Task: estimate the HSE06 result for orthorhombic GaPdLa (Imm2).
Answer: calculated energy gap 0.00 eV

Measurements on BiSCl (Pnma) find a band gap of 1.9 eV (powder).
Q: What does RS-DDH+SOC give for BiSCl (P3m1)?
A: The calculated energy gap is 1.88 eV.

Task: estimate the WC result for trigonal VTiHfN3 (P3m1) ((0001) plane strained biaxially by +1.6%).
Answer: calculated energy gap 0.00 eV

Task: estimate the PBE0 result for monoclinic AuNa4IBrCl (P2/m).
Answer: calculated energy gap 3.52 eV

Task: estimate the DD-RSH-CAM result for orthorhombic InScY2N4 (Cmmm) (at 8 gigapascals).
Answer: calculated energy gap 2.04 eV

Q: What does B1WC give for monoclinic Ga2In2PSb3 (Cm) (at 3 gigapascals)?
A: The calculated energy gap is 0.91 eV.

Q: What does r2SCAN+D4 give for rhombohedral Zn2HgMg2Te5 (R3m)?
A: The calculated energy gap is 1.08 eV.

When GaSb (cubic, F-43m) at ambient pressure is measured, the band gap is 0.7 eV (300 K).
Q: What does r²SCAN give for GaSb (at 4.5 gigapascals)?
A: The calculated energy gap is 0.84 eV.